Formula & Symmetry & Case & Method & Remark & Result & measured \\
\hline
Ru$_{4}$Zn$_{2}$GaGe & P4/mmm & Al substituting for Ge (Al$_{Ge}$), 1 in 4 & PET-OMAD-S (machine-learned potential) & - & substitution energy -0.30 eV & - \\
Ir$_{7}$In & Fm$\bar{3}$m & neutral Ir-on-In antisite defect (Ir$_{In}$), 32-atom cell, In-rich & GGA-PBEsol & doubtful & formation energy -0.33 eV & - \\
MoSi2-type OsAl$_{2}$ & - & - & LAK & doubtful: it includes the strain energy of another functional's geometry & formation energy -0.70 eV/atom & - \\
CaCu5-type YFe5 & P6/mmm & - & r²SCAN & - & lattice constant a 5.135 Å; lattice constant c 3.928 Å & a = 4.87, c = 4.06 Å (diffraction) \\
ordered MgSe$_{0.5}$Te$_{0.5}$ & Cm & As substituting for Se (As$_{Se}$) (site 2 of 2), 1 in 12 & DD-r²SCANH & - & calculated gap between filled and empty levels 1.866 eV; net spin moment of the cell 1 μB; largest spin moment on one atom 0.459 μB & - \\
SmTlS2 & R-3m & - & MGGAC & - & calculated band gap 0.00 eV & - \\
ordered TiBr$_{2}$I$_{0.5}$Cl$_{0.5}$ & Pm & - & HSE06+D3(BJ) & doubtful: it includes the strain energy of another functional's geometry & formation energy -1.58 eV/atom & - \\
CsScMnBr$_{6}$ & P312 & - & PBEsol+U & - & largest spin moment on one atom 4.606 μB & - \\
ordered AlP$_{0.25}$As$_{0.75}$(11$\bar{2}$0) surface & P3m1 & 6.0 Å film & HSE & - & surface energy 0.82 J/m2 & - \\
FrAuI$_{2}$Cl(100) surface & I4/mmm & 12.2 Å film & GGA-PBEsol & - & ionization potential 5.81 eV & - \\
Ru2RhCo5 & P3m1 & Fe substituting for Ru (site 1 of 2), 25% Fe & HISS & doubtful: the cell isn't fully relaxed & density of states within about 0.4 eV of the Fermi level 0.352 states/eV per atom; spin polarisation near the Fermi level -22.23 %; net spin moment of the cell 29.3 μB; largest spin moment on one atom 3.357 μB & - \\
NiRh$_{3}$Ag$_{2}$Cu$_{6}$ & I4mm & - & SevenNet-0 (machine-learned potential) & - & formation energy 0.08 eV/atom & - \\
ordered ZrSnS$_{2.5}$Se$_{1.5}$ & P3m1 & - & HSE06+D3(BJ) & - & calculated widest gap near the Fermi level 1.282 eV; calculated gap between filled and empty levels 1.282 eV & - \\
BeZnSi$_{2}$P$_{4}$ & I$\bar{4}$ & Cd substituting for Zn (Cd$_{Zn}$), 1 in 5 & MACE-MPA-0 (machine-learned potential) & - & substitution energy 0.84 eV & - \\
CoAlSi & F-43m & neutral Si vacancy, 24-atom cell, from the pure elements & DFT-LDA & doubtful: it includes the strain energy of another functional's geometry & formation energy 3.32 eV & - \\
Mg7Au & Fm-3m & neutral N interstitial, 64-atom cell, Au-rich & HSE & doubtful: it includes the strain energy of another functional's geometry & formation energy -1.15 eV & - \\
TiRh$_{2}$Sn(100) surface & I4/mmm & 4.1 Å film & r²SCAN & - & surface energy 1.90 J/m2 & - \\
Ti3Ru & Immm & (010) surface, 13.3 Å film & HSEsol & - & work function 4.66 eV & - \\
rock-salt zirconium carbide & - & - & DFT-LDA & - & density of states within about 0.4 eV of the Fermi level 0.161 states/eV per atom & - \\
ZrRuAl & P31m & - & SCAN & - & density of states within about 0.4 eV of the Fermi level 0.655 states/eV per atom & - \\
MgLaAgIn & F-43m & (110) surface, 10.3 Å film & HSE03+SOC & doubtful & density of states within about 0.2 eV of the Fermi level 0.537 states/eV per atom & - \\
Ag$_{2}$Cu & P3m1 & In substituting for Ag (In$_{Ag}$) (site 6 of 6), 1 in 24 & HSE & - & density of states within about 0.4 eV of the Fermi level 0.251 states/eV per atom & - \\
ThZrTiO$_{6}$(010) surface & Cm & 7.8 Å film & HISS & - & ionization potential 7.75 eV & - \\
Ca$_{2}$RhIr$_{3}$Sn$_{4}$ & P$\bar{4}$m2 & neutral Ir vacancy (V$_{Ir}$) (4-fold site), 30-atom cell, from the pure elements & r²SCAN+SOC & doubtful: it includes the strain energy of another functional's geometry & formation energy 0.69 eV & - \\
Hf4TiC2N3 & Immm & (001) surface, 7.9 Å film & GGA-PBEsol & - & density of states within about 0.2 eV of the Fermi level 0.390 states/eV per atom & - \\
Rb$_{2}$KMnF$_{6}$ & I4/m & - & HSE & - & calculated gap between filled and empty levels 3.745 eV; largest spin moment on one atom 3.473 μB & - \\
Mo$_{2}$CuAl$_{9}$ & P312 & neutral Cu-on-Mo antisite defect (Cu$_{Mo}$) (next to 9 Al and 3 Cu), 36-atom cell, from the pure elements & GGA-PBEsol & - & formation energy 0.05 eV & - \\
RuO2 & Pa-3 & - & SG4 & - & density of states within about 0.4 eV of the Fermi level 0.536 states/eV per atom & - \\
MgLaIrGe$_{2}$(100) surface & I$\bar{4}$m2 & 12.5 Å film & HSE & - & work function 3.58 eV & - \\
In3GaAs2Sb2 & Pmm2 & Sn substituting for Sb, 1 in 8 & PET-MAD-S 1.6 (machine-learned potential) & - & substitution energy 0.88 eV & - \\
YRh$_{2}$PdGa$_{4}$ & R$\bar{3}$m & neutral Ga-on-Pd antisite defect (Ga$_{Pd}$), 32-atom cell & r²SCAN & - & mean outward shift of the defect site's first shell of neighbours 0.044 Å; largest shift of a host atom 0.063 Å & - \\
Zr3AlC & Cmcm & neutral Al-on-Zr antisite (14-fold site), 30-atom cell, from the pure elements & MACE-MPA-0 (machine-learned potential) & - & formation energy 1.44 eV & - \\